DFT results

Formula  Space group  Method  Remark  Result  experiment
zinc-blende AlP  F-43m  SevenNet-0 (machine-learned potential)  -  G_VRH 30.68 GPa; Hill-averaged Young's modulus 82.26 GPa; second-order elastic constant C11 114.3 GPa; second-order elastic constant C12 71.95 GPa; second-order elastic constant C44 39.36 GPa; Poisson's ratio from the Hill-averaged bulk and shear moduli 0.341  -
FeCo3B4  Pm  PET-OMat-S (machine-learned potential)  -  G_VRH 144.9 GPa; Hill-averaged Young's modulus 372.9 GPa  -
Janus SnSSe  P3m1  optB88-vdW  -  G_VRH 19.16 GPa; Hill-averaged Young's modulus 48.44 GPa; second-order elastic constant C11 103.2 GPa; second-order elastic constant C12 28.96 GPa; second-order elastic constant C13 17.60 GPa  -
Cs2AgFeCl6  P4/mmm  SevenNet-0 (machine-learned potential)  -  G_VRH 10.96 GPa; Hill-averaged Young's modulus 28.34 GPa; second-order elastic constant C11 48.19 GPa; second-order elastic constant C12 20.23 GPa; second-order elastic constant C13 13.45 GPa; second-order elastic constant C33 26.44 GPa  -
Cu2MnN2  P-3m1  SevenNet-l3i5 (machine-learned potential)  doubtful: it relaxed to a cell whose proportions differ from the given one's by over 8%  G_VRH 19.40 GPa; Hill-averaged Young's modulus 56.50 GPa; second-order elastic constant C11 281.6 GPa; second-order elastic constant C12 189.8 GPa; second-order elastic constant C13 193.8 GPa; second-order elastic constant C33 237.3 GPa  -
cubic CsSnI3  Pm-3m  DFT-PBEsol  -  G_VRH 8.29 GPa; Hill-averaged Young's modulus 21.58 GPa; second-order elastic constant C11 44.93 GPa; second-order elastic constant C12 4.81 GPa; second-order elastic constant C44 4.14 GPa  -
NbSi4C5  P3m1  GFN1-xTB (tight binding)  doubtful: the cell is unstable against strain in DFT  G_VRH 91.44 GPa; Hill-averaged Young's modulus 234.1 GPa; second-order elastic constant C11 333.4 GPa; second-order elastic constant C12 118.9 GPa; second-order elastic constant C13 84.30 GPa; second-order elastic constant C33 353.1 GPa  -
InGa4P3Sb2  Cm  SevenNet-0 (machine-learned potential)  -  G_VRH 20.14 GPa; Hill-averaged Young's modulus 53.47 GPa  -
HgF2  Fm-3m  DFT-PBE  -  G_VRH 9.05 GPa; Hill-averaged Young's modulus 26.22 GPa; second-order elastic constant C11 133.6 GPa; second-order elastic constant C12 61.82 GPa; second-order elastic constant C44 1.69 GPa  -
CSi5  Imm2  PET-OMat-S (machine-learned potential)  -  G_VRH 74.01 GPa; Hill-averaged Young's modulus 181.3 GPa  -
Si-III  -  DFT (LDA)  doubtful  G_VRH 61.04 GPa; Hill-averaged Young's modulus 149.5 GPa; Poisson's ratio from the Hill-averaged bulk and shear moduli 0.224; empirically estimated Vickers hardness 9.217 GPa; aggregate compressional wave velocity V_P 8.095 km/s; polycrystalline transverse sound velocity 4.827 km/s  Si (Fd-3m): shear modulus = 64.1 GPa, Young's modulus = 165 GPa (single crystal, whisker), Poisson's ratio = 0.22 (298 K), microindentation hardness = 11.27 GPa, longitudinal speed of sound = 9.04 km/s, transverse speed of sound = 5.5 km/s
PtCu3Al  R3m  EAM (force field)  -  G_VRH 30.44 GPa; Hill-averaged Young's modulus 83.32 GPa; second-order elastic constant C11 168.3 GPa; second-order elastic constant C12 90.95 GPa; second-order elastic constant C13 64.73 GPa; second-order elastic constant C33 174.2 GPa  -
beta-Mg3As2  P-3m1  DFT-PBEsol  -  G_VRH 26.22 GPa; Hill-averaged Young's modulus 68.16 GPa; second-order elastic constant C11 101.6 GPa; second-order elastic constant C12 48.52 GPa; second-order elastic constant C13 29.87 GPa  -
MnCoNi2  C2/m  SevenNet-l3i5 (machine-learned potential)  -  G_VRH 89.55 GPa; Hill-averaged Young's modulus 226.8 GPa; Poisson's ratio from the Hill-averaged bulk and shear moduli 0.267; aggregate compressional wave velocity V_P 5.673 km/s; polycrystalline transverse sound velocity 3.200 km/s; Debye temperature (elastic) 476.8 K  -
Sc5AlN6  R3  MACE-MPA-0 (machine-learned potential)  doubtful  G_VRH 71.59 GPa; Hill-averaged Young's modulus 186.9 GPa; second-order elastic constant C11 225.8 GPa; second-order elastic constant C12 147.5 GPa; second-order elastic constant C13 108.1 GPa; second-order elastic constant C33 263.4 GPa  -
Hf2Ti2CN3  R3m  PET-OMat-S (machine-learned potential)  -  G_VRH 156.3 GPa; Hill-averaged Young's modulus 387.9 GPa; second-order elastic constant C11 454.8 GPa; second-order elastic constant C12 146.0 GPa; second-order elastic constant C13 151.5 GPa; second-order elastic constant C33 437.6 GPa  -
D019 Ti3Ga  P63/mmc  DFT-PBEsol  -  G_VRH 56.25 GPa; Hill-averaged Young's modulus 147.3 GPa; second-order elastic constant C11 194.7 GPa; second-order elastic constant C12 109.6 GPa; second-order elastic constant C13 74.23 GPa; second-order elastic constant C33 253.2 GPa  -
TaNb3As2Bi2  Cm  PET-OMat-S (machine-learned potential)  -  G_VRH 63.06 GPa; Hill-averaged Young's modulus 163.1 GPa  -
GeSiO4  Cmmm  rigid-ion Morse (force field)  -  G_VRH 150.4 GPa; Hill-averaged Young's modulus 385.7 GPa  -
SiWO4  Cmmm  PET-MAD-S 1.6 (machine-learned potential)  -  G_VRH 188.3 GPa; Hill-averaged Young's modulus 467.0 GPa  -
InAlAsP  Pmm2  PET-OMat-S (machine-learned potential)  -  G_VRH 34.38 GPa; Hill-averaged Young's modulus 87.33 GPa  -
ZnCr2O4  I41/amd  PET-OMat-S (machine-learned potential)  doubtful  G_VRH 85.32 GPa; Hill-averaged Young's modulus 219.7 GPa; Poisson's ratio from the Hill-averaged bulk and shear moduli 0.288; aggregate compressional wave velocity V_P 7.507 km/s; polycrystalline transverse sound velocity 4.098 km/s; Debye temperature (elastic) 613.8 K  -
TaNbN2  P-6m2  PET-MAD-S 1.6 (machine-learned potential)  -  G_VRH 184.8 GPa; Hill-averaged Young's modulus 447.6 GPa; second-order elastic constant C11 497.0 GPa; second-order elastic constant C12 182.9 GPa; second-order elastic constant C13 92.14 GPa; second-order elastic constant C33 595.8 GPa  -
zinc-blende BAs  -  GFN1-xTB (tight binding)  -  G_VRH 129.1 GPa; Hill-averaged Young's modulus 304.3 GPa; Poisson's ratio from the Hill-averaged bulk and shear moduli 0.179  shear modulus = 128 GPa (zinc blende, single crystal, from measured elastic constants), Young's modulus = 388 GPa (cubic, single crystal), Poisson's ratio = 0.22 (cubic)